AgInF4 (P21/c) by r2SCAN (remark: without LO-TO splitting) -> highest Γ-point phonon frequency 533 cm⁻¹
Sr2Sn3O8 (P63mc) by r2SCAN (remark: without LO-TO splitting) -> highest Γ-point phonon frequency 650 cm⁻¹
VNb4S8 (P63/mmc, no. 194) by r2SCAN (remark: without LO-TO splitting) -> highest Γ-point phonon frequency 415 cm⁻¹
MoNb2Ba3O9 (P-3m1, no. 164) by r2SCAN+U (remark: without LO-TO splitting) -> highest Γ-point phonon frequency 735 cm⁻¹
InLaGeS4 (P21, no. 4) by r2SCAN+rVV10 (remark: without LO-TO splitting) -> highest Γ-point phonon frequency 404 cm⁻¹
K4U3MoO12 (I4/mmm) by r2SCAN+U (remark: without LO-TO splitting) -> highest Γ-point phonon frequency 801 cm⁻¹
Cu2InBSe4 (I-4) by r2SCAN (remark: without LO-TO splitting) -> highest Γ-point phonon frequency 519 cm⁻¹
Ni2Mn3O8 (C2/m) by r2SCAN+U (remark: without LO-TO splitting) -> highest Γ-point phonon frequency 717 cm⁻¹
Sn2BeMgAs4 (I-4, no. 82) by r2SCAN+rVV10 (remark: without LO-TO splitting) -> highest Γ-point phonon frequency 488 cm⁻¹
monoclinic sodium nickelate by r2SCAN+U (remark: without LO-TO splitting) -> highest Γ-point phonon frequency 613 cm⁻¹
Sn2Ti3O10 (Cmm2, no. 35) by r2SCAN (remark: has imaginary modes; without LO-TO splitting) -> highest Γ-point phonon frequency 790 cm⁻¹
high-temperature tetragonal NiLa2O4 by PBEsol+U (remark: without LO-TO splitting) -> highest Γ-point phonon frequency 680 cm⁻¹
trithorium tetranitride (R-3m, no. 166) by r2SCAN (remark: without LO-TO splitting) -> highest Γ-point phonon frequency 542 cm⁻¹
Rh6CaAs4 (P-6m2, no. 187) by r2SCAN (remark: without LO-TO splitting) -> highest Γ-point phonon frequency 266 cm⁻¹
VTiMnSe4 (Cm, no. 8) by r2SCAN+U (remark: without LO-TO splitting) -> highest Γ-point phonon frequency 309 cm⁻¹
FeLa4OS6 (Cm, no. 8) by r2SCAN (remark: without LO-TO splitting) -> highest Γ-point phonon frequency 406 cm⁻¹
Zr2TiPd4Sb4 (I-42m) by r2SCAN (remark: without LO-TO splitting) -> highest Γ-point phonon frequency 231 cm⁻¹
NiNb2O6 (C2/m) by r2SCAN+U (remark: has imaginary modes; without LO-TO splitting) -> highest Γ-point phonon frequency 841 cm⁻¹; vs experiment: NiNb2O6 (columbite, orthorhombic, Pbcn): highest zone-centre phonon 882 cm⁻¹ (powder, 300 K, micro-Raman)
TaI2Cl2 (Immm, no. 71) by r2SCAN+rVV10 (remark: without LO-TO splitting) -> highest Γ-point phonon frequency 351 cm⁻¹
NiAs-type AlAs (P63/mmc) by r2SCAN (remark: without LO-TO splitting) -> highest Γ-point phonon frequency 410 cm⁻¹; vs experiment: AlAs (zinc blende, F-43m): highest zone-centre phonon 363 cm⁻¹ (Raman)
AuCa2N (Cmcm, no. 63) by r2SCAN (remark: without LO-TO splitting) -> highest Γ-point phonon frequency 470 cm⁻¹
Zr4Sr4O11 (Pm, no. 6) by r2SCAN (remark: without LO-TO splitting) -> highest Γ-point phonon frequency 778 cm⁻¹
cubic caesium silver antimony chloride by r2SCAN+rVV10 (remark: without LO-TO splitting) -> highest Γ-point phonon frequency 279 cm⁻¹; vs experiment: highest zone-centre phonon 288 cm⁻¹ (powder, Raman)
VSr2O4Cl (Pbcm, no. 57) by r2SCAN (remark: without LO-TO splitting) -> highest Γ-point phonon frequency 896 cm⁻¹